Calculated properties

## ZnCs3Cl5 [I4/mcm, no. 140]
r2SCAN+rVV10 results
remark: without LO-TO splitting
highest-frequency Γ mode without LO–TO splitting: 296 cm-1

## SmKHP3O10 [P-1, no. 2], absolute temperature 300 K
DFT (r2SCAN) results
median vg of heat-carrying phonons along the direction of lowest κ: 1.4 km s⁻¹
median relaxation time of heat-carrying phonons along the lowest-κ direction: 7.7 ps

## TiInBa2S5 [Cmc21, no. 36], absolute temperature 300 K
r2SCAN+rVV10 results
median group velocity vg of the heat carriers in the direction of maximum thermal conductivity: 1.8 km s⁻¹
median heat-carrier lifetime in the most thermally conductive direction: 7.6 ps

## Ir5TiMg2B2 [P4/mbm, no. 127]
r2SCAN+SOC results
remark: The undoped crystal's own electrons and holes change the coefficient by 10 μV/K or more up to 10²¹ per cm³ at 300 K, up to 10²¹ at 600 K and up to 10²¹ at 900 K, and the second set's often at heavier doping and lower temperature too. Those values hang on the overlap, and on giving electrons and holes the same relaxation time. r2SCAN can close a real gap
undoped conductivity σ divided by scattering time τ at 300 K: 200 ×10¹⁸ per Ω m s
undoped conductivity σ divided by scattering time τ at 600 K: 200 ×10¹⁸ per Ω m s
undoped conductivity σ divided by scattering time τ at 900 K: 200 ×10¹⁸ per Ω m s

## ordered Hg0.25Zn0.75S [Pmn21, no. 31], mobile holes (h⁺)
r2SCAN+SOC results
300 K Seebeck coefficient when doped to 1e+18 carriers per cubic centimeter: 526 uV/K
300 K Seebeck coefficient when doped to 1e+19 carriers per cubic centimeter: 333 uV/K
300 K Seebeck coefficient when doped to 1e+20 carriers per cubic centimeter: 168 uV/K
300 K Seebeck coefficient when doped to 1e+21 carriers per cubic centimeter: 64 uV/K

## SnMgAg2S4 [P-42m, no. 111], mobile electrons
r2SCAN+SOC results
remark: The undoped crystal's own electrons and holes change the coefficient by 10 μV/K or more up to 10¹⁸ per cm³ at 900 K, and the second set's often at heavier doping and lower temperature too. Those values hang on the gap, and on giving electrons and holes the same relaxation time. r2SCAN usually makes a gap too narrow. HSE06 gives these bands a gap of 1.58 eV
600 K Seebeck coefficient when doped to 1e+18 carriers per cubic centimeter: -434 uV/K
600 K Seebeck coefficient when doped to 1e+19 carriers per cubic centimeter: -250 uV/K
600 K Seebeck coefficient when doped to 1e+20 carriers per cubic centimeter: -113 uV/K

## Mg2MnSbO6 [P1]
r2SCAN+U and HSE06 results
remark: signs depend on the cell's orientation
piezoelectric matrix element d21 (strain-charge form): 0.4 pC/N
piezoelectric matrix element d22 (strain-charge form): -0.9 pC/N
piezoelectric matrix element d23 (strain-charge form): -0.4 pC/N
piezoelectric matrix element d24 (strain-charge form): 0.4 pC/N
piezoelectric matrix element d25 (strain-charge form): -0.9 pC/N
piezoelectric matrix element d26 (strain-charge form): 1.2 pC/N

## ordered In0.5Al0.5F3 [R-3, no. 148]
DFT (r2SCAN) results
per-axis rms displacement of In atoms from equilibrium at 0 K: 0.035 Å
per-axis rms displacement of Al atoms from equilibrium at 0 K: 0.044 Å
per-axis rms displacement of F atoms from equilibrium at 0 K: 0.062 Å

## Ti5CN4 [Immm, no. 71]
DFT (r2SCAN) results
high-energy cut-off of the phonon spectrum: 85 meV

## ZrInCuSe2S [Cmcm, no. 63]
HSE06+SOC results
undoped conductivity σ divided by scattering time τ at 600 K: 0.0027 ×10¹⁸ per Ω m s
undoped conductivity σ divided by scattering time τ at 900 K: 0.073 ×10¹⁸ per Ω m s

## AuK3Ge4 [Pmmn, no. 59]
HSE06+SOC results
undoped thermopower S at 600 K with relaxation time inversely proportional to the DOS: -265 uV/K
undoped thermopower S at 900 K with relaxation time inversely proportional to the DOS: -111 uV/K

## Bi3LaS6 [P21/m, no. 11], mobile holes (h⁺)
HSE06+SOC results
900 K Seebeck coefficient when doped to 1e+18 carriers per cubic centimeter: 706 uV/K
900 K Seebeck coefficient when doped to 1e+19 carriers per cubic centimeter: 517 uV/K
900 K Seebeck coefficient when doped to 1e+20 carriers per cubic centimeter: 319 uV/K
900 K Seebeck coefficient when doped to 1e+21 carriers per cubic centimeter: 124 uV/K

## Al2Cu2TeS3 [C2, no. 5]
DFT (r2SCAN) results
vibrational frequency with the highest IR intensity: 426 cm-1
integrated intensity of the strongest infrared absorption band: 772 km/mol
total infrared absorption intensity: 2641 km/mol
frequency of the highest polar LO mode: 469 cm-1

## stannite HgCu2SiTe4 [I-42m, no. 121], mobile electrons
HSE06+SOC results
300 K Seebeck coefficient when doped to 1e+18 carriers per cubic centimeter: -352 uV/K
300 K Seebeck coefficient when doped to 1e+19 carriers per cubic centimeter: -168 uV/K
300 K Seebeck coefficient when doped to 1e+20 carriers per cubic centimeter: -51 uV/K

## V2HfBaO8 [P-3m1, no. 164]
DFT (r2SCAN) results
optical permittivity ε_opt: 3.62
ionic dielectric constant: 14.1
optical refractive index: 1.90
birefringence: 0.073
sub-gap reflectivity R: 0.097
αel: 22.1 Å³ per formula unit

## ThAgTlSe3 [Cmcm, no. 63]
r2SCAN+rVV10 results
per-axis rms displacement of Tl atoms from equilibrium at 0 K: 0.051 Å
per-axis rms displacement of Ag atoms from equilibrium at 0 K: 0.049 Å
per-axis rms displacement of Th atoms from equilibrium at 0 K: 0.032 Å
per-axis rms displacement of Se atoms from equilibrium at 0 K: 0.045 Å

## ordered CdTe0.5Se0.5 [P-4m2, no. 115], Cd 3d5/2 photoelectron line
hybrid DFT (HSE06) results
binding energy with respect to the top of the valence band: 402.03 eV

## RhSF [P3m1, no. 156]
DFT (r2SCAN) results
n (E ⊥ c): 3.336
nc: 2.015

## Sr2MnTaO6 [P21/c], at 600 K
r2SCAN+U results
lattice thermal conductivity along the a axis: 2.1 W/mK
lattice thermal conductivity along the b axis: 2.2 W/mK
phonon thermal conductivity parallel to c: 2.0 W/mK

## Ge3Si2O25P6 [P-31c, no. 163], mobile electrons
hybrid DFT (HSE06) results
300 K Seebeck coefficient when doped to 1e+18 carriers per cubic centimeter: -431 uV/K
300 K Seebeck coefficient when doped to 1e+19 carriers per cubic centimeter: -238 uV/K
300 K Seebeck coefficient when doped to 1e+20 carriers per cubic centimeter: -91 uV/K
300 K Seebeck coefficient when doped to 1e+21 carriers per cubic centimeter: -16 uV/K

## argyrodite Ag7PS6
DFT (r2SCAN) results
remark: signs depend on the cell's orientation
piezoelectric coefficient e14: 0.29 C/m2

## Cd3Zn2TeSe4 [Imm2]
r2SCAN and r2SCAN+rVV10 results
remark: signs depend on the cell's orientation
ionic contribution to the Pockels coefficient r42: 0.37 pm/V
ionic contribution to the Pockels coefficient r23: 0.45 pm/V
ionic contribution to the Pockels coefficient r51: -0.55 pm/V
ionic contribution to the Pockels coefficient r13: -0.35 pm/V
ionic contribution to the Pockels coefficient r33: 0.18 pm/V

## Ti3O5F [P-1, no. 2]
r2SCAN+U and HSE06 results
optical permittivity ε_opt: 5.16
ionic dielectric constant: 37.4
optical refractive index: 2.27
birefringence: 0.320
sub-gap reflectivity R: 0.151
αel: 13.6 Å³ per formula unit

## gamma-Cu3Sn [Fm-3m]
DFT (r2SCAN) results
dν/dP of the highest-wavenumber mode: 3.3 cm-1/GPa
γi of the highest-frequency mode: 2.22
minimum mode Grüneisen parameter γ_min (ω ≥ 50 cm-1): 2.22
B0: 125 GPa
measured: Cu3Sn (Pmmn): bulk modulus 113.8 GPa (ultrasonic pulse-echo)

## AgSbO(SeO3)2 [Cmcm]
r2SCAN and r2SCAN+rVV10 results
remark: has imaginary modes
optical permittivity ε_opt: 4.03
ionic dielectric constant: 6.76
optical refractive index: 2.01
birefringence: 0.178
sub-gap reflectivity R: 0.112
αel: 17.9 Å³ per formula unit

## WO3 [Pbcm, no. 57]
r2SCAN+SOC results
undoped conductivity σ divided by scattering time τ at 900 K: 0.00081 ×10¹⁸ per Ω m s

## BeZnTe2 [R3m, no. 160]
DFT (r2SCAN) results
remark: signs depend on the cell's orientation
SHG tensor component d33: 29.9 pm/V
SHG tensor component d22: -19.3 pm/V
SHG tensor component d31: -12.8 pm/V

## ZnNdSbO [P4/nmm, no. 129]
r2SCAN+SOC results
remark: The undoped crystal's own electrons and holes change the coefficient by 10 μV/K or more up to 10¹⁸ per cm³ at 300 K, up to 10¹⁹ at 600 K and up to 10²⁰ at 900 K, and the second set's often at heavier doping and lower temperature too. Those values, of which some even have their sign reversed, hang on the gap, and on giving electrons and holes the same relaxation time. r2SCAN usually makes a gap too narrow. In the DFT code and without spin-orbit coupling, HSE06 gives these bands a gap of 0.83 eV
thermoelectric power of the undoped crystal parallel to the a axis at 300 K: -147 uV/K
thermoelectric power of the undoped crystal parallel to the a axis at 600 K: -92 uV/K
thermoelectric power of the undoped crystal parallel to the a axis at 900 K: -51 uV/K
thermoelectric power of the undoped crystal parallel to the c axis at 300 K: -34 uV/K
thermoelectric power of the undoped crystal parallel to the c axis at 600 K: 25 uV/K
thermoelectric power of the undoped crystal parallel to the c axis at 900 K: 26 uV/K

## Ba2MgTeO6 [Fm-3m], at 300 K
DFT (r2SCAN) results
frequency below which phonons contribute 50% of κL: 68 cm-1
frequency below which phonons contribute 90% of κL: 186 cm-1

## AlGaBaO4 [C2, no. 5]
DFT (r2SCAN) results
vibrational frequency with the highest IR intensity: 735 cm-1
integrated intensity of the strongest infrared absorption band: 478 km/mol
total infrared absorption intensity: 4129 km/mol
frequency of the highest polar LO mode: 893 cm-1

## Ir2SrAs2 [I4/mmm, no. 139]
DFT (r2SCAN) results
Δa/a (%) per 1% ΔV/V: 0.18
Δc/c (%) per 1% ΔV/V: 0.64

## Mo3Se4S2 [P3m1]
r2SCAN+rVV10 results
nonpolar reference energy per atom above the polar state: 81.8 meV per atom